FrLi3S2 [P-3m1] was studied in PBEsol0, where its calculated E_gap equals 4.07 eV.
La3TlIn [Imm2] was studied in r2SCAN, where its density of states within about 0.4 eV of the Fermi energy equals 0.920 states/eV per atom, its highest Gamma-point phonon wavenumber of the calculated cell equals 128.5 cm⁻¹ and its mixing energy relative to La3In2 and La3Tl2 in the Immm structure equals 2.236 meV/atom.
Ni2Al [Cmc21] (at 10 GPa) was studied in EAM (force field), where its mean atomic volume equals 11.0 A^3/atom.
Within HSE12s, Ag3Pt [Pm-3m, cubic] (+2% biaxial strain parallel to (111)) is found to have a calculated E_gap of 0.00 eV.
LuO6SbTi [P312, trigonal] (lattice parameters set to LuHfSbO6 values) was studied in LDA, where its calculated minimum direct band gap equals 2.413 eV.
Within LDA, Cu4NiZr [F-43m, cubic] (remark: doubtful: it includes the strain energy of another functional's geometry) is found to have a formation energy of -0.17 eV atom⁻¹.
Within r2SCAN, Ag3Cu [P6_3/mmc, hexagonal] is found to have a formation energy of 0.09 eV atom⁻¹.
BiInO6Sb2 [Pc, monoclinic] was studied in HSE06, where its calculated E_gap equals 3.48 eV.
Sr4SiGeO8 [F222] was studied in PBEsol (remark: without LO-TO splitting), where its ω_max(Γ) equals 862 cm⁻¹.
Ba2LaTaO6 [C2/m] (-3% biaxial strain in the (001) plane) was studied in r2SCAN (remark: without LO-TO splitting), where its ω_max(Γ) equals 801 cm⁻¹.
Within PET-MAD-S 1.6 (machine-learned potential), HgS2Sn [R3m, rhombohedral] (remark: without LO-TO splitting) is found to have an ω_max(Γ) of 299 cm⁻¹.
Within r²SCAN+rVV10, SrPb3O4 [I4mm] is found to have a mass per unit volume of 8.377 g/cc, a mean nearest-neighbour distance of 2.322 Å, an a of 5.829 Å, an avg. distance from Pb to its 4 NNs of 2.314 Å and an avg. distance from Sr to its 4 NNs of 2.415 Å.
Ba4C2CuNaO10 [I-42m, tetragonal] (P = 12 GPa) was studied in r²SCAN+D3(BJ)+SOC, where its mean atomic volume equals 12.8 A^3/atom.
La2MgO6Ti [P2_1/c, monoclinic] was studied in HSE06, where its a equals 5.538 Å, its b-axis lattice constant equals 5.590 Å, its cell length c equals 9.599 Å, its mass per unit volume equals 6.096 g/cc, its mean nearest-neighbour distance equals 2.054 Å and its lattice angle β of the conventional cell equals 125.1 degrees. In experiments on La2MgO6Ti (P21/c), a = 5.564 Å (powder XRD, on the paper's own axes).
Within r²SCAN-L, SrZn5 [P6/mmm, hexagonal] is found to have a mean atomic volume of 18.5 A^3/atom. Experimentally, SrZn5 (Pnma) has a volume of 19.59 Å³/atom (diffraction).
Within HSE06, CuInZr6 [Pm-3, cubic] is found to have a bulk elastic modulus of 98 GPa.